DFT results

B11 TiAg by DFT-PBEsol → lattice constant a 2.872 Å, lattice parameter c 8.040 Å; vs measured: a = 2.903 Å
GaAlO3 (R3m) by DFT (LDA) (remark: doubtful: it relaxed to a cell whose proportions differ from the given one's by over 8%) → volume per atom 9.6 Å³ per atom
orthorhombic titanium hafnium niobium silicide (TiHf2NbSi4) (Pmmm, no. 47) by DFT-PBE → volume per atom 16.5 Å³ per atom
ZrTi3O8 (C222) by DFT-PBE → lattice constant a 5.447 Å, b 10.01 Å, lattice parameter c 5.455 Å
monoclinic intermetallic Mg4PdZn(100) (C2/m, no. 12), t_film = 20.2 Å by DFT-PBE → calculated bandgap 0.00 eV
rhombohedral scandium vanadium carbide (ScVC2) (R-3m, no. 166), (11-20) surface plane, t_film = 9.2 Å by WC → density of states N(E) averaged over approximately EF ± 0.2 eV 0.274 states/eV per atom
MgZnO2 (P4/mmm), neutral O vacancy (next to 4 Mg and 2 Zn), 32-atom cell, from the pure elements by MACE-MPA-0 (machine-learned potential) → E_f 6.14 eV
trigonal tin silicide (SnSi3) (P3m1, no. 156) by optB88-vdW → volume per atom 24.0 Å³ per atom
As2O3 (Fdd2), sheet, 3 layers by HSE06@PBE → calculated lowest direct bandgap 4.845 eV; vs measured: bulk As2O3 (monoclinic, P21/c): band gap 4.0 eV
trigonal intermetallic CaMg2Bi2 (P-3m1, no. 164), neutral bismuth vacancy (VBi), 30-atom supercell, referenced to the pure elements by DFT-PBEsol (remark: doubtful) → E_f 2.72 eV
Hf4CN (Cmmm), (010) surface, 7.6 Å film by DFT (LDA) → vacuum work function 3.02 eV
Sc3InGaN5 (Cm), neutral N vacancy (next to 1 Ga and 5 Sc), 30-atom cell, from the pure elements by MACE-MPA-0 (machine-learned potential) → E_f 3.05 eV
2H-MoTe2 (P63/mmc) by LDA (VWN) → calculated lowest direct bandgap 0.992 eV; vs measured: smallest direct gap 1.06 eV (roughly, as the A exciton's energy, at an unstated temperature, by spectroscopic ellipsometry, on exfoliated multilayer flakes)
Ge2Sb4Se3Te5, neutral Te vacancy (site 1 of 5) in a sheet, 28-atom cell by DFT (LDA) (remark: doubtful) → E_vac − E_CBM 5.39 eV
orthorhombic In2Ga2AsN3 (Fmm2, no. 42) by DFT-PBE → volume per atom 16.7 Å³ per atom
millerite (nickel(II) sulfide) (R3m, no. 160), (11-20) surface plane, t_film = 4.7 Å by optB86b-vdW → vacuum work function 5.29 eV
C11b tungsten disilicide, vanadium-on-tungsten substitution, 11.1% V doping by DFT-PBE → lattice constant a 3.222 Å, lattice parameter c 7.873 Å, average nearest-neighbor distance at the 10-coordinate dopant site 2.600 Å, change in average atomic volume -0.600 %
monoclinic palladium platinum cobalt oxide (Pd2PtCo3O6) (C2/m, no. 12), (100) surface plane, t_film = 12.7 Å by DFT (LDA) → density of states N(E) averaged over approximately EF ± 0.2 eV 0.448 states/eV per atom
cubic H4NBr(110) (P-43m, no. 215), t_film = 5.6 Å by PBE0@PBE → calculated lowest direct bandgap 5.710 eV
AgCuAl2 (Cm), (010) surface, 5.9 Å film by PBE+D3(BJ) → calculated bandgap 0.00 eV
hexagonal tungsten molybdenum telluride (W3MoTe8) (P-6m2, no. 187) by DFT-r2SCAN → calculated widest gap in the density of states around EF 0.932 eV, calculated E_gap (HOMO-LUMO) 0.932 eV
hexagonal molybdenum mononitride (MoN) (P6_3/mmc, no. 194), (10-10) surface plane, t_film = 4.9 Å by DFT-PBEsol → nearest-neighbor distance averaged over all atoms 2.070 Å, extent of the slab's atomic coordinates along the surface normal 3.792 Å, closest atom–atom distance 2.065 Å
hexagonal molybdenum phosphide (MoP) (P-6m2, no. 187), (11-20) surface plane, t_film = 6.4 Å by DFT (LDA) → surface energy 2.77 J/m²
tetragonal zirconium ruthenium nickel silicide (ZrRuNiSi2) (I-4m2, no. 119), (100) surface plane, t_film = 5.8 Å by r²SCAN+rVV10 → calculated bandgap 0.00 eV
orthorhombic lead titanium tin oxide (Pb2TiSnO6) (Amm2, no. 38), (010) surface plane, t_film = 16.0 Å by DFT (LDA) → ionization energy 5.66 eV
GeSiO4 (P2/c), (001) surface, 9.3 Å film by RPBE (remark: doubtful: it includes the strain energy of another functional's geometry) → surface energy 0.77 J/m²
hexagonal intermetallic HfZr3(0001) (P6_3/mmc, no. 194), t_film = 7.6 Å by revPBE (remark: doubtful: it includes the strain energy of another functional's geometry) → surface energy 1.57 J/m²
BPS4 (I-4), (100) surface, 13.2 Å film by PBE0@PBE → calculated lowest direct bandgap 4.032 eV; vs measured: bulk BPS4 (alloy, Ibam): band gap 3.3 eV (UV-vis-NIR spectroscopy)
spinel ZnGa2O4 (Fd-3m), neutral Zn-on-Ga antisite, 28-atom cell by DFT-PBEsol → average displacement of first-nearest-neighbor atoms away from the defect site 0.051 Å, largest host-atom relaxation distance 0.054 Å
B20 MnSi (P213), (001) surface, 4.5 Å film by DFT-PBE → vacuum work function 4.43 eV
orthorhombic manganese cobalt phosphide (MnCoP) (Pnma, no. 62) by DFT-PBEsol → volume per atom 10.8 Å³ per atom; vs measured: volume 11.63 Å³/atom (diffraction)
Li2AgSn (Fm-3m), neutral Ag vacancy, 32-atom cell by LAK → density of states N(E) averaged over approximately EF ± 0.4 eV 0.296 states/eV per atom